Computed values

r²SCAN+U gives Ba2HfMoO6 (P4/mmm) a shear modulus of elasticity of 102 GPa and a Young modulus of 256 GPa.
r²SCAN predicts that CrMnO4Ra (Cc) has a maximum local moment m_max of 3.80 μ_B and a volume magnetization μ_0M of 0.30 T.
r²SCAN predicts that Cl2F3Li5 (P4/nmm) has a formation energy from the elements of -2.68 eV atom⁻¹.
r²SCAN gives As3La3Sb2Ta (P63/mcm) a formation energy from the elements of -1.25 eV atom⁻¹.
r²SCAN gives CGe3Hf3Ta2 (C2/m) a formation energy from the elements of -0.74 eV atom⁻¹.
r²SCAN gives As2BLi (Pm) (spin-paired calculation) a cell volume per atom of 16.8 Å³/atom.
r²SCAN predicts that Sr4MnO6 (I4/mmm) has a cell volume per atom of 14.5 Å³/atom.
DD-r²SCANH with spin-orbit coupling predicts that AlO6Pb2Ta (Fm-3m) has a theoretical electronic band gap of 3.87 eV.
r²SCAN predicts that Mn4Al11 (P-1) has a formation energy from the elements of -0.22 eV atom⁻¹. When it is measured, the formation enthalpy is -0.2198 eV/atom.
r²SCAN+U gives AgKO6V2 (C2) a net magnetization of 0.00 Bohr magnetons per atom.
r²SCAN predicts that OsTc (P-6m2) has a net magnetization of 0.00 Bohr magnetons per atom.
HSE06 predicts that PbCdF6 (R-3) has a theoretical electronic band gap of 4.30 eV.
r²SCAN+U gives FeNi3O4 (Cmmm) a ρ_calc of 6.52 g/cm3 and an energy relative to competing phases of 56 meV atom⁻¹.
r²SCAN+rVV10 predicts that Al2Si3O8(OH)2·H2O (P1) has a net magnetization of 0.00 Bohr magnetons per atom.
HSE06 gives Ba3N3O2Re (C2/m) a theoretical electronic band gap of 3.12 eV.
HSE06 predicts that AgAu2KS2 (P-3m1) has a theoretical electronic band gap of 2.19 eV.
r²SCAN gives CoCuNa4S4 (I222) a cell volume per atom of 19.8 Å³/atom.
r²SCAN predicts that Cu3F6Fe (P-31m) has a formation energy from the elements of -1.72 eV atom⁻¹.
r²SCAN+rVV10 predicts that CsCaI3 (cesium calcium iodide) (P63/mmc) has a cell volume per atom of 45.5 Å³/atom.
r²SCAN+rVV10 predicts that Br6KTa (F-43m) has a ρ_calc of 4.20 g/cm3 and a cohesive energy of 3.55 eV atom⁻¹.
DD-r²SCANH with spin-orbit coupling predicts that CdCu2S4Si (I-42m) has an E_g^dir − E_g (DD-r2SCANH) of 0.00 eV.
r²SCAN+rVV10 gives BOF (boron oxyfluoride) (Cmc21) a position of the strongest infrared absorption line of 1226 cm^-1, an integrated intensity of the strongest infrared band of 1397 km/mol per formula unit, a volume-normalised total infrared band strength of 76.97 km/mol per Å³, a relative contribution of the strongest band to the total infrared intensity of 62 % and a maximum zone-center phonon frequency without the nonanalytic correction of 1397 cm^-1.
r²SCAN+U predicts that Fe3MnO5 (Cmcm) has a theoretical smallest direct band-gap energy E_g,dir of 1.60 eV.
HSE06 predicts that F4KMo (C2/c) has a formation energy from the elements of -2.70 eV atom⁻¹.
r²SCAN predicts that Ba(OH)2 (barium hydroxide) (Pnma) has a cell volume per atom of 14.0 Å³/atom. In the lab, Ba(OH)2 (P21/c) shows a volume of 12.54 Å³/atom (300 K, diffraction).
r²SCAN+rVV10 predicts that ordered K0.5Li0.5ScTe2 (R-3m) has a cell volume per atom of 28.8 Å³/atom.
r²SCAN gives AsCa3Cl3 (Pm-3m) a ρ_calc of 2.64 g/cm3, an energy relative to competing phases of -27 meV atom⁻¹ and a cohesive energy of 4.17 eV atom⁻¹.
PBE predicts that B4O12Si3 (C2) has a ρ_calc of 0.99 g/cm3, an energy relative to competing phases of 46 meV atom⁻¹ and a cohesive energy of 6.53 eV atom⁻¹.
derived from the RPA on formation and cohesion (on PBEsol's orbitals) predicts that TiAs (titanium arsenide) (P63/mmc) has a compound formation energy per arsenic atom in the random phase approximation of -1.95 eV.
r²SCAN+U predicts that Sr6Mn5Re6O32 (R-3) (element: O) has an electric field gradient V_zz at the O site of 6.71 10²¹ V/m², an oxygen quadrupole asymmetry parameter of 0.21, a ¹⁷O quadrupolar coupling constant of 4.15 MHz and a ¹⁷O ν_NQR (highest-frequency line) of 1.23 MHz.
r²SCAN predicts that AuCl (gold monochloride) (I41/amd) has a ρ_calc of 7.46 g/cm3, an energy relative to competing phases of -20 meV atom⁻¹ and a cohesive energy of 2.68 eV atom⁻¹. Experimentally, AuCl (I41/amd) has a density of 7.6 g/cm³ and a cohesive energy of 526 kJ/mol, or 2.73 eV per atom (heats of formation).
PBE predicts that La4Rh4Te5Yb3 (R-3m) has a net magnetization of 0.00 Bohr magnetons per atom.